PbSb2O6-type CaSb2O6 / r²SCAN+rVV10 / density: 5.30 g/cm³ / cohesion energy: 4.90 eV atom⁻¹
LaH(CN2) (space group P21/m) / r²SCAN+rVV10 / net magnetization: 0.00 Bohr magnetons per atom
OsLiO2F2 (space group Pnc2) / DFT-r2SCAN / calculated energy gap: 0.20 eV
RhTc3 (space group Pmmn) / DFT-r2SCAN / net magnetization: 0.00 Bohr magnetons per atom
FeLaPbBaO6 (space group P21) / r²SCAN+U / formation energy per atom: -2.38 eV atom⁻¹
cubic perovskite CaCsI3 / r²SCAN+rVV10 / formation energy per atom: -1.83 eV atom⁻¹
TlF-I / r²SCAN+rVV10 / cell volume per atom: 21.4 Å3/atom [experimental value: volume = 21.91 Å³/atom (diffraction)]
Pt4Lu3 (space group R-3) / DFT-r2SCAN / density: 16.05 g/cm³ / energy above the convex hull of competing phases: -19 meV/atom / cohesion energy: 6.43 eV atom⁻¹ / Fermi-level density of states: 0.33 per eV per atom
antiperovskite InSc3C (space group Pm-3m) / r²SCAN+rVV10 / density: 4.67 g/cm³ / energy above the convex hull of competing phases: -178 meV/atom / cohesion energy: 5.43 eV atom⁻¹ / Fermi-level density of states: 0.07 per eV per atom
TiMnF6 (space group R-3) / r²SCAN+U / density: 3.22 g/cm³ / energy above the convex hull of competing phases: -68 meV/atom [experimental value: TiMnF6 (VF3 type, R-3c): density = 3.09 g/cm³ (powder, X-ray density)]
Mn3RbO6 (space group P2/m) / DFT-r2SCAN / site magnetic moment (max.): 3.18 μB / saturation magnetization: 0.00 T / FM stabilisation energy against the most favourable competing order: -11 meV per magnetic atom
Pt2Ac (space group I41/amd) / DFT-r2SCAN / formation energy per atom: -1.11 eV atom⁻¹
NiNa3F6 (space group C2/m) / r²SCAN+U / formation energy per atom: -2.56 eV atom⁻¹
MnNa2TeO6 (space group P-31c) / r²SCAN+rVV10 / calculated minimum vertical gap between the valence and conduction bands: 2.73 eV
AlBaBO4 (space group Pna21) / DFT-r2SCAN / density: 4.50 g/cm³ / energy above the convex hull of competing phases: 32 meV/atom / cohesion energy: 6.39 eV atom⁻¹
NiMn2(BO3)2 (space group Pnnm) / r²SCAN+U / cell volume per atom: 10.1 Å3/atom
Hf9Se (space group P-6m2), compare: mixture / RPBE against the same mixture / ΔE_RPBE vs. competing-phase mixture: 38 meV/atom
CrScO3 (space group R3c) / r²SCAN+rVV10 / net magnetization: 0.00 Bohr magnetons per atom
SnInIr (space group P4/nmm), no spin / DFT-r2SCAN / formation energy per atom: -0.29 eV atom⁻¹
BiLuTe3 (space group R3m) / r²SCAN+rVV10 / net magnetization: 0.00 Bohr magnetons per atom
CdAu2Sc (space group Fm-3m) / DFT-r2SCAN / formation energy per atom: -0.64 eV atom⁻¹
CaAgF5 (space group P-1) / DFT-r2SCAN / calculated energy gap: 2.08 eV
Sc2PbSe4 (space group R-3m) / DFT-r2SCAN / formation energy per atom: -1.51 eV atom⁻¹
K2ThCl6 (space group P21/c) / r²SCAN+rVV10 / cell volume per atom: 31.2 Å3/atom
Cu2As (space group P4/nmm) / DFT-r2SCAN / formation energy per atom: 0.01 eV atom⁻¹
AlZn2CuSe4 (space group I-4) / r²SCAN+rVV10 / shear modulus of elasticity: 30 GPa / tensile modulus: 80 GPa
Ti2N2IF (space group C2/c) / r²SCAN+rVV10 / net magnetization: 0.00 Bohr magnetons per atom
NiFe4P (space group C2/m) / DFT-r2SCAN / site magnetic moment (max.): 2.69 μB / saturation magnetization: 1.88 T / magnitude of the spin polarisation P at the Fermi energy: 36 % / FM stabilisation energy against the most favourable competing order: 86 meV per magnetic atom
Ta2Ti7C6 (space group R-3) / DFT-r2SCAN (remark: the magnetic order is undecided) / net magnetization: 0.10 Bohr magnetons per atom
Hf2O(PO4)2 (space group C2/m) / DFT-r2SCAN / cell volume per atom: 13.0 Å3/atom
Fe4NaKO7 (space group P63mc) / DFT-r2SCAN / density: 3.68 g/cm³ / energy above the convex hull of competing phases: 44 meV/atom / cohesion energy: 4.83 eV atom⁻¹
PdF4 (space group Cmce), no spin / DFT-r2SCAN / cell volume per atom: 12.2 Å3/atom [experimental value: PdF4 (Fdd2): volume = 12.57 Å³/atom (diffraction)]